DFT results

| Formula | Symmetry | Case | observed | Method | Remark | Result |
|---|---|---|---|---|---|---|
| BaAu₂ZnGa | I-4m2 | - | - | vdW-DF-cx | - | density of states within about 0.2 eV of the Fermi energy 0.489 states/eV per atom |
| A15 V₃Au | Pm-3n | +1.6% biaxial strain in the (110) plane, other dimensions held | - | PBEsol | - | density of states within about 0.2 eV of the Fermi energy 1.794 states/eV per atom; energy relative to the unstrained structure 10.04 meV/atom; avg. in-plane stress (+ = tension) 6.905 GPa |
| RaCu₂Cl₆ | Immm | on the lattice of RaAg2Cl6 | - | r2SCAN | - | density of states within about 0.2 eV of the Fermi energy 0.445 states/eV per atom |
| Ti4CoAg | P4/mmm | - | - | HSE06 | - | density of states within about 0.2 eV of the Fermi energy 0.467 states/eV per atom; spin polarisation of the electronic states near the Fermi level 13.68 %; largest single-site spin moment (m_max) 1.581 μ_B |
| Ti₂NbSi₂ | P4/mbm | -1.5% uniaxial strain along [110] | - | r2SCAN+SOC | - | density of states within about 0.2 eV of the Fermi energy 0.447 states/eV per atom; energy relative to the unstrained structure 3.059 meV/atom; σ (uniaxial, tension positive) -4.326 GPa |
| D03 Fe₃Ge | - | +3% biaxial strain in the (110) plane | unstrained Fe3Ge (Pm-3m): ordered moment = 2.2 μB (for Fe, magnetization and Mossbauer spectroscopy) | r2SCAN | - | density of states within about 0.2 eV of the Fermi energy 0.671 states/eV per atom; average vF 3.939 10⁵ m/s; spin polarisation of the electronic states near the Fermi level -46.31 %; largest single-site spin moment (m_max) 2.761 μ_B; energy relative to the unstrained structure 9.123 meV/atom; avg. in-plane stress (+ = tension) 3.567 GPa |
| Heusler NbCo₂Al | Fm-3m | +1.6% biaxial strain in the (001) plane | unstrained NbCo2Al (Fm-3m): ordered moment = 0.67 μB (for Co) | PBEsol | - | density of states within about 0.2 eV of the Fermi energy 0.360 states/eV per atom; average vF 2.986 10⁵ m/s; spin polarisation of the electronic states near the Fermi level 50.64 %; largest single-site spin moment (m_max) 1.021 μ_B; energy relative to the unstrained structure 6.285 meV/atom; avg. in-plane stress (+ = tension) 4.831 GPa |
| ZrCu₂Ge | P6₃/mmc | - | - | r2SCAN | - | density of states within about 0.2 eV of the Fermi energy 0.131 states/eV per atom |
| Sc₂VAlN | P4/mmm | - | - | PBEsol | - | density of states within about 0.2 eV of the Fermi energy 0.588 states/eV per atom; spin polarisation of the electronic states near the Fermi level -25.47 %; Hill shear modulus 92.50 GPa; modulus of elasticity (Hill average) 226.1 GPa; stiffness matrix element C11 266.6 GPa; stiffness matrix element C12 28.58 GPa |
| Ir₂Cu₂Pd | R-3m | - | - | AM05 | - | density of states within about 0.2 eV of the Fermi energy 0.768 states/eV per atom |
| CuIn4 | Pm-3m | - | - | r2SCAN | doubtful | density of states within about 0.2 eV of the Fermi energy 0.369 states/eV per atom |
| GeTa₃C₃Sn | Amm2 | - | - | HSE06 | - | density of states within about 0.2 eV of the Fermi energy 0.289 states/eV per atom |
| ZrPdIn₅ | P4/mmm | - | - | r2SCAN | - | density of states within about 0.2 eV of the Fermi energy 0.405 states/eV per atom |
| Zn₃In | I4/mmm | - | - | SOGGA | - | density of states within about 0.2 eV of the Fermi energy 0.293 states/eV per atom |
| BaLaIr | P3m1 | - | - | r2SCAN | - | density of states within about 0.2 eV of the Fermi energy 0.513 states/eV per atom; average vF 3.951 10⁵ m/s; Drude plasma energy ħω_p averaged over directions 2.657 eV; basal-plane Drude plasma energy ħω_p 2.822 eV; intraband plasma energy for polarisation parallel to the c axis 2.291 eV; direction-averaged ρλ 33.44 10⁻¹⁶ Ω m² |
| LaNi2Si | R-3m | - | - | rVV10 | - | density of states within about 0.2 eV of the Fermi energy 0.711 states/eV per atom; average vF 4.180 10⁵ m/s |
| CaMg₂Zn₃ | P4/mmm | - | - | HSE06 | - | density of states within about 0.2 eV of the Fermi energy 0.306 states/eV per atom |
| ZrNi2Zn3 | P6/mmm | - | - | HSE03 | - | density of states within about 0.2 eV of the Fermi energy 0.519 states/eV per atom |
| LaRh₂Zn₃ | P6/mmm | - | - | HSE06 | - | density of states within about 0.2 eV of the Fermi energy 0.513 states/eV per atom |
| cubic SrFeO₃ | - | +3% uniaxial strain along [001] | unstrained SrFeO3 (cubic perovskite, Pm-3m): ordered moment = 2.7 μB (for Fe, spiral order, near-stoichiometric oxygen) | TM | - | density of states within about 0.2 eV of the Fermi energy 0.224 states/eV per atom; spin polarisation of the electronic states near the Fermi level -26.95 %; largest single-site spin moment (m_max) 2.902 μ_B; energy relative to the unstrained structure 6.952 meV/atom; σ (uniaxial, tension positive) 6.521 GPa |
| Ir₂TiGa | Fm-3m | - | - | LDA | - | density of states within about 0.2 eV of the Fermi energy 1.309 states/eV per atom; average vF 1.892 10⁵ m/s |
| Sc₄AsSe₃ | Cmmm | +3% biaxial strain in the (001) plane | - | vdW-DF2 | - | density of states within about 0.2 eV of the Fermi energy 0.655 states/eV per atom; energy relative to the unstrained structure 14.63 meV/atom; avg. in-plane stress (+ = tension) 3.519 GPa |
| quaternary Heusler MnCoNiSn | - | -1% biaxial strain in the (001) plane | - | HSE06 | - | density of states within about 0.2 eV of the Fermi energy 0.160 states/eV per atom; spin polarisation of the electronic states near the Fermi level 53.21 %; largest single-site spin moment (m_max) 4.111 μ_B; energy relative to the unstrained structure 1.277 meV/atom; avg. in-plane stress (+ = tension) -1.709 GPa |
| Ga₃Al₂AsBi₄ | Imm2 | - | - | TASK | - | density of states within about 0.2 eV of the Fermi energy 0.016 states/eV per atom |